crystal & symmetry & system & theory & remark & result & experiment \\
\hline
rhombohedral Ca2Pt3Cu & R-3m & - & r²SCAN & - & resistivity from phonons at 300 K (in the basal plane) 19.08 μΩ cm; resistivity from phonons at 300 K (along c) 18.61 μΩ cm; electron-phonon coupling constant λ 0.301; electrons' mean free path at 300 K 8.457 nm & - \\
ZrGe2 & P6222 & - & r²SCAN-L & - & volume 18.3 Å³/atom & ZrGe2 (Cmcm): volume = 17.78 Å³/atom (diffraction) \\
Pb4O2SBr2 & C2/m & - & MACE-MPA-0 (machine-learned potential) & without LO-TO splitting & highest zone-center phonon frequency 404 cm-1 & - \\
trigonal Zr2SnPtTe8 & P3m1 & - & DFT-LDA & - & density of states within about 0.4 eV of the Fermi level 0.382 states/eV per atom & - \\
tetragonal SrO & P4/nmm & - & B3LYP & - & computed band gap 5.43 eV & SrO (Fm-3m): band gap = 6.0 eV \\
α-LiIO3 & - & - & GGA-PBEsol & - & volume 12.8 Å³/atom & volume = 13.44 Å³/atom (diffraction) \\
PtZnAg2 & P4mm & on the lattice of PtAuAg2 & r²SCAN & - & computed band gap 0.00 eV & - \\
HfZrSn & P4/nmm & - & HSEsol & - & computed band gap 0.00 eV & - \\
monoclinic KRb2Sc3Te6 & Cm & - & WC & doubtful: it includes the strain energy of another functional's geometry & formation energy -1.23 eV/atom & - \\
Ga2Al2N3As & Cmm2 & on the lattice of Ga2Al2N3P & HSE & - & computed smallest direct gap 0.408 eV & - \\
trigonal MgBi2O6 & P-31m & - & GGA-PBEsol & - & computed smallest direct gap 0.369 eV & MgBi2O6 (P42/mnm): band gap = 1.8 eV (approximate, n-type conducting) \\
trigonal Ti2ZrS3Se3 & P3m1 & at p = 2 GPa & rVV10 & - & lowest optical phonon at the zone centre (negative if imaginary) 30.50 cm⁻¹ & - \\